InGaAl2N4 in Pm, no. 6 / DFT (PBEsol) / hole effective mass mh* harmonically averaged over directions 0.551 m_0
VSe in Cmcm / DFT (PBEsol) / atomic volume 17 Å3/atom; vs experiment: VSe (P63/mmc): volume = 16.59 Å³/atom (diffraction)
ordered Hf0.5Zr0.5N in P-6m2, no. 187 / PET-MAD-S 1.6 (machine-learned potential) / atomic volume 12 Å3/atom
trigonal Te in P3_121, no. 152, +1.5% uniaxial strain along [11-20] / DFT-LDA (remark: doubtful: the gap is so narrow that the bands may be crossed or inverted) / calculated Eg^dir 0.028 eV; vs experiment: unstrained Te (P3121): band gap = 0.34 eV (bulk)